Calculations on aluminium nitride (AlN) (-1.6% uniaxial strain parallel to [11-20]) with PET-MAD-S 1.6 (machine-learned potential) yield a volume of 10.3 Å³ per atom. Experiment gives unstrained AlN (P63mc) a volume of 10.43 Å³/atom (diffraction). With GGA-PBEsol, we obtain for LiCu7O4 in P2/m a volume of 12.5 Å³ per atom. Calculations on FePtPdNi in Pmmm (under 4 GPa) with GGA-PBE yield a volume of 13.4 Å³ per atom. Calculations on lithium indate (LiInO2) in P6_3/mmc with LDA yield a volume of 13.0 Å³ per atom. With SevenNet-l3i5 (machine-learned potential), we obtain for NaBiOTe in P4/nmm a volume of 22.9 Å³ per atom. With GGA-PBEsol, we obtain for Ga4Sn3Pb in I-42m a volume of 23.2 Å³ per atom. With PET-OMAD-S (machine-learned potential), we obtain for TaNb2B2 in P4/mbm (under biaxial strain of +3% in the (001) plane) a volume of 13.0 Å³ per atom. With MACE-MPA-0 (machine-learned potential), we obtain for alpha-cristobalite-like carbon dioxide (under 4 GPa) a volume of 7.8 Å³ per atom. As measured, CO2 (Pa-3) at ambient pressure has a volume of 14.82 Å³/atom (150 K, diffraction). Calculations on TiTaSi4 in P2_1/m with GGA-PBE yield a volume of 14.8 Å³ per atom. Calculations on Mg3Zn2CdTe6 in P31m with r2SCAN+D4 yield a volume of 31.8 Å³ per atom. With GGA-PBEsol, we obtain for yttrium sesquioxide (Y2O3) in P4_2/mcm a volume of 15.6 Å³ per atom. Experimentally, Y2O3 (Ia-3) has a volume of 14.91 Å³/atom (diffraction). Calculations on HfZrSe4 in C2/m (under biaxial strain of +1% in the (100) plane) with PBE+D3(BJ) yield a volume of 24.7 Å³ per atom. Calculations on MgBi2SnO6 in Cm with MACE-MPA-0 (machine-learned potential) yield a volume of 14.4 Å³ per atom. Calculations on Be3InPSb2 in P-6m2 with MACE-MPA-0 (machine-learned potential) yield a volume of 19.8 Å³ per atom. With LDA, we obtain for Fe5Ni3 in Cmmm (under biaxial strain of +1.2% in the (100) plane) (remark: doubtful) a volume of 10.3 Å³ per atom. With GGA-PBEsol, we obtain for zinc telluride (ZnTe) in P6_3mc (under biaxial strain of -1% in the (0001) plane) a volume of 27.6 Å³ per atom. In the lab, unstrained ZnTe (F-43m) shows a volume of 28.22 Å³/atom (diffraction). With EAM (force field), we obtain for AgAl in P3m1 (remark: doubtful: it relaxed to a cell whose proportions differ from the given one's by over 8%) a volume of 16.9 Å³ per atom. Experiment gives AgAl (R-3m) a volume of 17.18 Å³/atom (diffraction). With PET-OMAD-S (machine-learned potential), we obtain for Sb2AsPO10 in C2 (-1.5% uniaxial strain parallel to [001]) a volume of 13.0 Å³ per atom. With PET-OMat-S (machine-learned potential), we obtain for MgSnSeTe in P4/mmm (+1.5% uniaxial strain parallel to [110]) a volume of 27.7 Å³ per atom. With GGA-PBE, we obtain for lead zirconate titanate 50/50 (Pb2ZrTiO6) in I4mm a volume of 14.1 Å³ per atom. Calculations on InGa2AlO6 in R3 (-3% uniaxial strain parallel to [1-100]) with GGA-PBE yield a volume of 10.4 Å³ per atom. With GGA-PBEsol, we obtain for B2 TiRh in Pm-3m a volume of 14.5 Å³ per atom. Measurements on TiRh (P4/mmm) find a volume of 14.95 Å³/atom (diffraction). With rigid-ion Morse (force field), we obtain for MgZn6O7 in Imm2 (under biaxial strain of +3% in the (001) plane) a volume of 11.8 Å³ per atom. With LDA, we obtain for simple cubic arsenic a volume of 19.2 Å³ per atom. As measured, As (R-3m) has a volume of 21.53 Å³/atom (diffraction). With PET-MAD-S 1.6 (machine-learned potential), we obtain for elemental sulfur (S) in P3_121 a volume of 27.6 Å³ per atom. Experiment gives S (Fddd) a volume of 25.52 Å³/atom (diffraction). With GGA-PBE, we obtain for Ga2Al2SbAs3 in Cm a volume of 25.1 Å³ per atom. With GFN1-xTB (tight binding), we obtain for GeSi5N8 in Pm (under biaxial strain of -1% in the (001) plane) a volume of 11.4 Å³ per atom. With PBE+D3(BJ), we obtain for 2H-stannic sulfide in P-3m1 a volume of 22.5 Å³ per atom. Calculations on wurtzite ZnSe in P63mc with rVV10 yield a volume of 23.9 Å³ per atom. In the lab, it shows a volume of 22.39 Å³/atom (diffraction). With PBE+D3(BJ), we obtain for ZrSnS2Se2 in P3m1 a volume of 23.6 Å³ per atom. With r2SCAN+rVV10, we obtain for disilver monofluoride (Ag2F) in P-3m1 a volume of 14.5 Å³ per atom. Experimentally, it has a volume of 14.56 Å³/atom (diffraction). Calculations on Sr2HfSnO6 in Fm-3m with MACE-MPA-0 (machine-learned potential) yield a volume of 13.9 Å³ per atom.